Simulation summary

With r²SCAN, we obtain for monoclinic Li2Al2SSe3 [#5] an average volume per atom of 22.3 Å^3/atom. With r²SCAN, we obtain for wurtzite magnesium sulphide (initially wurtzite) an average volume per atom of 22.6 Å^3/atom. In experiments on MgS (Fm-3m), the volume is 17.61 Å³/atom (diffraction). Calculations on trigonal Mg3ZnSi2O8 [#164] with r²SCAN yield an average volume per atom of 10.4 Å^3/atom. With r²SCAN, we obtain for rhombohedral ordered MgS0.5Se0.5 [#166] an average volume per atom of 18.9 Å^3/atom. With r²SCAN, we obtain for beta-TaNO [#14] an average volume per atom of 10.7 Å^3/atom. When it is measured, the volume is 10.76 Å³/atom (diffraction). With SCAN+rVV10, we obtain for cubic Mg2NiPd [#225] an average volume per atom of 14.3 Å^3/atom. With OFR2, we obtain for CaY3 [P4/mmm] an average volume per atom of 34.0 Å^3/atom. Calculations on trigonal SrAg2Te2 [#164] with MS1 yield an average volume per atom of 29.1 Å^3/atom. With HSE06, we obtain for LaPdSi [P-6m2] (-1.2% uniaxial strain along [1-100]) an average volume per atom of 22.4 Å^3/atom. With PET-OMAD-S (machine-learned potential), we obtain for monoclinic CaMg2Sb2 [#12] an average volume per atom of 27.7 Å^3/atom. In the lab, CaMg2Sb2 (P-3m1) shows a volume of 28.51 Å³/atom (diffraction). With PET-MAD-S 1.6+D3(BJ) (machine-learned potential), we obtain for MgCd2S2Se [Imm2] (at 1 GPa) an average volume per atom of 24.7 Å^3/atom. With PBEsol, we obtain for orthorhombic W2PtNi [#25] an average volume per atom of 14.1 Å^3/atom.